Cs2TeO4 (space group I-42m) / DFT (LDA) / heat of formation -1.54 eV atom⁻¹
CdAt<sub>2</sub> (space group P-3m1, #164) / r²SCAN+D3(BJ) / calculated energy band gap 1.86 eV
Cs2RbAuC4N4 (space group Cc) / DFT-PBEsol / average electronic part of the relative permittivity 2.703 / static refractive index n(0) averaged over directions 1.644
cubic cesium silver bismuth chloride / DFT-HSE06 / atomic volume 32.4 A^3/atom; vs measured: volume 31.43 Å³/atom (293 K, diffraction)
TaZrCN (space group P63mc) / r²SCAN+SOC / DOS within ~0.2 eV of E<sub>F</sub> 0.241 states/eV per atom
Cu<sub>2</sub>GeTe<sub>3</sub> (copper germanium telluride) (space group Imm2, #44), (010) plane strained biaxially by +1% / PBEsol+D3(BJ) / DOS within ~0.2 eV of E<sub>F</sub> 0.205 states/eV per atom
HgZn<sub>3</sub>S<sub>3</sub>Te (space group R3m, #160), +1.6% uniaxial deformation along [1-100] / r²SCAN+D4 / ΔE vs. the undeformed cell 0.768 meV atom⁻¹ / tension-positive uniaxial stress 0.981 GPa
BaTe3 (space group P-421m) / DFT-PBEsol (remark: doubtful: the cells may differ in a second way, such as a distortion that only some of them made, so their differences needn't come from the stated change) / static ε<sub>r</sub> 47.7
Ti3TaNb2Mn3Ru3 (space group Cmm2) / AM05 / DOS within ~0.4 eV of E<sub>F</sub> 0.385 states/eV per atom
Ca2LiO2Br (space group R-3m) / HISS+SOC / calculated energy band gap 5.02 eV
Ba<sub>3</sub>SrH<sub>4</sub>N<sub>4</sub> (space group Imm2, #44) / DFT-r2SCAN / static ε<sub>r</sub> 15.9
CeMnGe (space group P4/nmm, #129) / DFT-HSE06 / atomic volume 19.1 A^3/atom
ZrGeO4 (space group Cmmm), +3% biaxial strain in the (001) plane, other dimensions held / DFT-r2SCAN / lowest zone-center optical phonon frequency (negative if imaginary) 150.4 cm^-1 / average electronic part of the relative permittivity 4.599 / static refractive index n(0) averaged over directions 2.144
OsSi<sub>4</sub>Sb<sub>4</sub> (space group P1, #1) / DFT-r2SCAN (remark: without LO-TO splitting) / highest optical phonon frequency at Γ 412 cm^-1
Zr<sub>2</sub>Zn<sub>2</sub>GaAl (space group P-6m2, #187) / DFT-PBEsol (remark: without LO-TO splitting) / highest optical phonon frequency at Γ 356 cm^-1
RbCsMgBrCl<sub>3</sub> (space group I4mm, #107), (001) plane strained biaxially by +2% / DFT-PBEsol / atomic volume 31.3 A^3/atom
TaNiCu (space group P-6m2) / DFT-HSE06 / calculated energy band gap 0.00 eV
V<sub>3</sub>Zn<sub>6</sub>AlGa<sub>2</sub> (space group C2/m, #12) / DFT-HSE06 / heat of formation -0.17 eV atom⁻¹
CaAl<sub>2</sub>O<sub>4</sub> (monocalcium aluminate) (space group P2<sub>1</sub>/m, #11), (001) plane strained biaxially by -0.8% / SevenNet-0 (machine-learned potential) / lowest zone-center optical phonon frequency (negative if imaginary) 131.7 cm^-1
Sc<sub>2</sub>AgGa<sub>3</sub> (space group Pmm2, #25) / PET-OMat-S (machine-learned potential) / lowest zone-center optical phonon frequency (negative if imaginary) 68.62 cm^-1
Hf2VTiN4 (space group Pmm2) / PBEsol+DMFT / largest local d moment surviving at long times in the paramagnet 1.803 Bohr magnetons / largest instantaneous d-electron local moment 2.353 Bohr magnetons
Ti<sub>2</sub>PtPdGa<sub>2</sub> (space group P-6m2, #187), external pressure of 12 GPa / DFT (LDA) / calculated energy band gap 0.00 eV
WMoSiGe3 (space group Amm2) / DFT-r2SCAN / resistivity ρ at 300 K 21.3 uOhm cm
L12 Pd<sub>3</sub>Sn, (111) in-plane biaxial strain of +1.5%, no out-of-plane cell relaxation / DFT-r2SCAN / lowest zone-center optical phonon frequency (negative if imaginary) 92.23 cm^-1